ZnNi2Ga (space group P4/mmm); HSE06 (remark: doubtful: it relaxed to a cell whose proportions differ from the given one's by over 8%); theoretical band gap 0.00 eV
Sn3PbGe4Si4 (space group P1); HSE06 (remark: doubtful); theoretical band gap 0.41 eV
MgBeGe2As4 (space group I-4), on the lattice of MgBeSi2As4; HISS; theoretical band gap 1.74 eV
BaAu2ZnIn (space group F222); r2SCAN+SOC; theoretical band gap 0.00 eV
La2NiP2 (space group I4/mmm); HSE12s; theoretical band gap 0.00 eV
FrLi3S2 (space group P-3m1), +1% biaxial strain in the (10-10) plane; r2SCAN+D4+SOC; theoretical band gap 2.93 eV
BaGeAs2O8 (space group C2/m); r2SCAN; theoretical band gap 3.73 eV
Al5P2As2Sb (space group Imm2); r2SCAN0+SOC; theoretical band gap 2.09 eV
BaScZn2Ge2 (space group P-3m1); HSE06; theoretical band gap 0.00 eV
YMnIrGe2 (space group F222); r2SCAN; theoretical band gap 0.00 eV
BeZnS2 (space group R3m), +1.6% biaxial strain in the (0001) plane; r2SCAN; theoretical band gap 3.46 eV
MoNi2Si2 (space group P4/mbm); LDA (VWN); theoretical band gap 0.00 eV
Ca5VO6 (space group C2/m), -2% uniaxial strain along [010]; r2SCAN+D3(BJ) (remark: not the ground state); theoretical band gap 1.33 eV
BaZn3Al (space group I4mm); optB88-vdW; theoretical band gap 0.00 eV
MnFeB2 (space group Amm2), +4.5% biaxial strain in the (001) plane, other dimensions held; HISS; theoretical band gap 0.00 eV
HfPtO4 (space group I41md), on the lattice of GePtO4; mBJ; theoretical band gap 2.69 eV
MgTlF3 (space group Pm-3m); M08-SO; theoretical band gap 7.50 eV
BaAlAs2O8 (space group P-3m1), on the lattice of BaAlP2O8; r2SCAN+D4; theoretical band gap 0.00 eV
AlGaTe3 (space group Cmc21); DD-PBE0; theoretical band gap 1.32 eV
SrInClBr2 (space group P21/m); WC; theoretical band gap 2.87 eV
In3AlP4 (space group P3m1); HSE06; theoretical band gap 1.88 eV; vs lab value: In3AlP4 (alloy, P63mc): band gap 2.05 eV (nanostructure, 300 K, cathodoluminescence)
LuAlCO (space group P63mc), on the lattice of ScAlCO; SCAN; theoretical band gap 1.50 eV
B5P2AsBi2 (space group C2); optPBE-vdW; theoretical band gap 0.97 eV
KCa2InBr6 (space group R3); HSE06; theoretical band gap 4.33 eV